Compound, Symmetry, Theory, Volume [Å³ per atom], measured
BaReO3, P63/mmc, HSE06, 13.4, -
Zn3O2S, "P4_2/mnm, tetragonal", r²SCAN+rVV10, 14.5, -
Sn3O5, "P2/m, monoclinic", r²SCAN+rVV10, 13.7, -
CoFeSe3, "C2/m, monoclinic", r²SCAN+rVV10, 18.6, -
Ni2C, "Pnnm, orthorhombic", r²SCAN, 9.3, -
rhombohedral indium monoselenide, -, r²SCAN+rVV10, 29.4, -
CaAgCuCl4, "P2_1/c, monoclinic", r²SCAN, 24.4, -
MoNi4P, "Cmcm, orthorhombic", r²SCAN, 11.3, -
Co5SiP2, "Pbam, orthorhombic", r²SCAN+rVV10, 10.8, -
Zn2TiMoN4, "Pm, monoclinic", r²SCAN, 10.7, -
Hg2OS, P1, r²SCAN+rVV10, 21.5, -
Cr3Ga, "P4/mmm, tetragonal", r²SCAN, 13.6, Cr3Ga (Pm-3n): volume 12.58 Å³/atom (diffraction)